Computed values

Task: estimate the r2SCAN meta-GGA result for ordered In₀.₄Al₀.₆P₀.₈Sb₀.₂ (R3m) (remark: without LO-TO splitting).
Answer: highest phonon wavenumber at q = 0 (without LO–TO splitting) 447 cm⁻¹

Task: estimate the GGA-PBEsol result for full-Heusler CrCo₂Al (biaxially strained by +2% in the (001) plane) (remark: without LO-TO splitting).
Answer: highest phonon wavenumber at q = 0 (without LO–TO splitting) 365 cm⁻¹

Q: What does r2SCAN meta-GGA give for ordered Mg₀.₂₅Cd₀.₅Hg₀.₂₅S (Pm) (under uniaxial strain of +2.4% in the [001] direction, other dimensions fixed) (remark: without LO-TO splitting)?
A: The highest phonon wavenumber at q = 0 (without LO–TO splitting) is 321 cm⁻¹.

Q: What does DFT-LDA give for Lu₃Zr (Pm3̄m) (remark: without LO-TO splitting)?
A: The highest phonon wavenumber at q = 0 (without LO–TO splitting) is 136 cm⁻¹.

Q: What does r2SCAN meta-GGA give for ZrPd₂Al (Fm3̄m) (in the ZrPd₂In lattice) (remark: without LO-TO splitting)?
A: The highest phonon wavenumber at q = 0 (without LO–TO splitting) is 205 cm⁻¹.

Q: What does PET-OMAD-S (machine-learned potential) give for ordered Cs₀.₅K₀.₅AgTe (P3̄m1) (remark: without LO-TO splitting)?
A: The highest phonon wavenumber at q = 0 (without LO–TO splitting) is 141 cm⁻¹.

Task: estimate the r2SCAN meta-GGA result for CsSbBr₆ (R3̄) (remark: without LO-TO splitting).
Answer: highest phonon wavenumber at q = 0 (without LO–TO splitting) 218 cm⁻¹

Q: What does GGA-PBEsol give for AgCuGa₂Se₄ (I4̄2m) (in the AgCuAl₂Se₄ lattice) (remark: without LO-TO splitting)?
A: The highest phonon wavenumber at q = 0 (without LO–TO splitting) is 259 cm⁻¹.

Task: estimate the PET-MAD-S 1.6 (machine-learned potential) result for CsYBiH (P3m1) (in the CsInBiH lattice) (remark: without LO-TO splitting).
Answer: highest phonon wavenumber at q = 0 (without LO–TO splitting) 1326 cm⁻¹

Q: What does r2SCAN meta-GGA give for OsGa₃ (P4₂/mnm) (biaxially strained by +1.2% in the (001) plane) (remark: without LO-TO splitting)?
A: The highest phonon wavenumber at q = 0 (without LO–TO splitting) is 292 cm⁻¹.

Q: What does PET-OMAD-S (machine-learned potential) give for TiPdAu (I4mm) (ε_biax = -1.5% in the (110) plane, all other strains zero) (remark: without LO-TO splitting)?
A: The highest phonon wavenumber at q = 0 (without LO–TO splitting) is 234 cm⁻¹.

Task: estimate the GGA-PBEsol result for La₃Zn₂Ga (P4/mmm) (biaxially strained by +0.75% in the (100) plane) (remark: without LO-TO splitting).
Answer: highest phonon wavenumber at q = 0 (without LO–TO splitting) 123 cm⁻¹

Task: estimate the GGA-PBEsol result for AgTaS₃ (Cmcm) (remark: without LO-TO splitting).
Answer: highest phonon wavenumber at q = 0 (without LO–TO splitting) 387 cm⁻¹

Q: What does rev-vdW-DF2 give for 1T-NbTe2 (P-3m1) (-1% uniaxial strain along [1-100]) (remark: without LO-TO splitting)?
A: The highest phonon wavenumber at q = 0 (without LO–TO splitting) is 253 cm⁻¹.
Measurements on unstrained NbTe2 (monoclinic distorted 1T, C2/m) find a highest zone-centre phonon of 254.1 cm⁻¹ (Raman spectroscopy).

Task: estimate the HSE06 hybrid DFT result for InGa5As6 (P31m) (remark: without LO-TO splitting).
Answer: highest phonon wavenumber at q = 0 (without LO–TO splitting) 272 cm⁻¹

Task: estimate the GGA-PBEsol result for ZnGeAsSb (Cc) (remark: without LO-TO splitting).
Answer: highest phonon wavenumber at q = 0 (without LO–TO splitting) 254 cm⁻¹

Task: estimate the optB88-vdW result for CsSrInI₆ (P312) (remark: doubtful: it relaxed to a cell whose proportions differ from the given one's by over 8%; without LO-TO splitting).
Answer: highest phonon wavenumber at q = 0 (without LO–TO splitting) 142 cm⁻¹

Task: estimate the GGA-PBEsol result for Ta₂TiWSi₄ (Pmm2) (remark: without LO-TO splitting).
Answer: highest phonon wavenumber at q = 0 (without LO–TO splitting) 422 cm⁻¹

Q: What does HSE06 hybrid DFT give for CoPdP (P4/nmm) (remark: without LO-TO splitting)?
A: The highest phonon wavenumber at q = 0 (without LO–TO splitting) is 462 cm⁻¹.

Task: estimate the PET-OMat-S (machine-learned potential) result for cubic BaFeO₃ (external pressure of 6 GPa) (remark: without LO-TO splitting).
Answer: highest phonon wavenumber at q = 0 (without LO–TO splitting) 461 cm⁻¹

Q: What does GGA-PBEsol give for ordered Al₀.₅Ga₀.₅Sb₀.₂₅As₀.₇₅ (Pmm2) (biaxially strained by -0.75% in the (001) plane) (remark: without LO-TO splitting)?
A: The highest phonon wavenumber at q = 0 (without LO–TO splitting) is 373 cm⁻¹.

Task: estimate the r2SCAN+rVV10 result for HfMoSe₄ (C2/m) (remark: without LO-TO splitting).
Answer: highest phonon wavenumber at q = 0 (without LO–TO splitting) 237 cm⁻¹

Q: What does SG4 give for CdMg₂Se₃ (Immm) (remark: without LO-TO splitting)?
A: The highest phonon wavenumber at q = 0 (without LO–TO splitting) is 237 cm⁻¹.

Q: What does GGA-PBEsol give for ordered Mg₀.₅Zn₀.₅Se₀.₂₅Te₀.₇₅ (P4̄m2) (strained +0.75% in shear between [100] and [001]) (remark: without LO-TO splitting)?
A: The highest phonon wavenumber at q = 0 (without LO–TO splitting) is 309 cm⁻¹.